DFT results

HSE06 hybrid DFT run on strontium hexafluoroplumbate [R-3] finished: calculated lowest direct bandgap = 5.050 eV
vdW-DF2 run on Cd3STe2 [Imm2] (remark: doubtful: the gap is so narrow that the bands may be crossed or inverted) finished: calculated lowest direct bandgap = 0.024 eV
HSE06 hybrid DFT run on AgZn2AlTe4 [I-42m] finished: calculated lowest direct bandgap = 1.979 eV
GW (G₀W₀@HSE06) run on SeOI2 [Pmmn] finished: calculated lowest direct bandgap = 2.360 eV
HSEsol run on BaLi4As2 [R-3m], in the unit cell of BaLi4Sb2 finished: calculated lowest direct bandgap = 1.438 eV
HSE06 hybrid DFT run on GaAlO3 [Pnma], in the unit cell of ScAlO3 finished: calculated lowest direct bandgap = 3.892 eV, median optical excitation energy = 11.77 eV [observed: GaAlO3 (alloy, R-3c): band gap 6.45 eV (film, XPS energy-loss onset)]
HSE06 hybrid DFT run on Al4PAsSb2 [Cm], uniaxial strain ε = +1.5% along [001] finished: calculated lowest direct bandgap = 1.650 eV, hole effective mass (harmonic mean over directions) = 0.246 mₑ, strain energy per atom = 1.760 meV atom⁻¹, uniaxial normal stress (compression negative) = 1.561 GPa
HISS run on C14H12N2S4 [P-1] finished: calculated lowest direct bandgap = 1.983 eV
GGA-PBEsol run on CsGeN [P4/nmm] finished: calculated lowest direct bandgap = 2.501 eV
WC run on MgSnH6 [P312] finished: calculated lowest direct bandgap = 0.981 eV
HSE06 hybrid DFT run on MgHg5SeTe5 [P3m1], -1.5% uniaxial strain along [1-100] finished: calculated lowest direct bandgap = 0.163 eV
HSE06 hybrid DFT run on Rb2SiH6 [Fm-3m], -3% equibiaxial strain in (111) finished: calculated lowest direct bandgap = 3.663 eV, hole effective mass (harmonic mean over directions) = 1.376 mₑ, strain energy per atom = 3.439 meV atom⁻¹, half-trace of the in-plane stress tensor (compression negative) = -1.182 GPa